DFT results

crystal; symmetry; case; theory; remark; result; expt.
rock-salt InAs; Fm-3m; -; LDA; -; volume 22 Å³/atom; InAs (F-43m): volume = 27.79 Å³/atom (diffraction)
Al₄NiPt₃; R3, #146; -0.5% biaxial strain parallel to (0001); PBEsol; -; "lattice constant a 6.772 Å; lattice constant c 8.353 Å; density 11.29 g/cm³; mean distance to the nearest neighbour 2.505 Å; shortest distance from Ni to its first shell of neighbours 2.508 Å; longest distance from Ni to its first shell of neighbours 2.596 Å"; -
In₃Ni₂; P-3m1, #164; -; PBE; -; density of states within about 0.2 eV of the Fermi level 0.336 states/eV per atom; -
AuCs₂I₆Tl; P4/mmm, #123; under 8 GPa; PBE; doubtful; density of states within about 0.2 eV of the Fermi level 0.170 states/eV per atom; -
3C-SiC; F-43m; +2.4% uniaxial strain along [001]; PET-OMat-S (machine-learned potential); -; volume 11 Å³/atom; unstrained SiC (F-43m): volume = 10.35 Å³/atom (diffraction)
RuBNP; P-6m2; -; LDA; doubtful: it relaxed to a cell whose proportions differ from the given one's by over 8%; "density of states within about 0.2 eV of the Fermi level 0.645 states/eV per atom; mean Fermi velocity 3.485 10⁵ m/s"; -
KLiO₆Ta₂; R3, #146; -1.5% biaxial strain parallel to (0001); PBEsol; -; "lowest optical phonon at the zone centre (negative if imaginary) 78.48 cm⁻¹; mean electronic relative permittivity 5.136; long-wavelength refractive index (mean over directions) 2.266; birefringence (extraordinary less ordinary index) 0.003"; -
C₂K₂Pt; P-3m1, #164; applied [11-20]–[1-100] shear of +1.8%; HSE06@PBE; -; calculated smallest direct gap 1.674 eV; -
Ba2SbI; P4/mmm; +2.4% biaxial strain in the (001) plane; revPBE+D3(BJ); doubtful; density of states within about 0.2 eV of the Fermi level 0.067 states/eV per atom; -
Cd4STe3; P-4m2; -; PBE; -; formation energy -0.5 eV/atom; -
chalcopyrite beryllium silicon nitride; -; uniaxial strain ε = -0.8% along [001]; mBJ; -; mean electron effective mass 0.39 m_e; -
Ge₂SiSn; Pmm2, #25; -1% biaxial strain parallel to (010); r2SCAN; -; volume 25 Å³/atom; -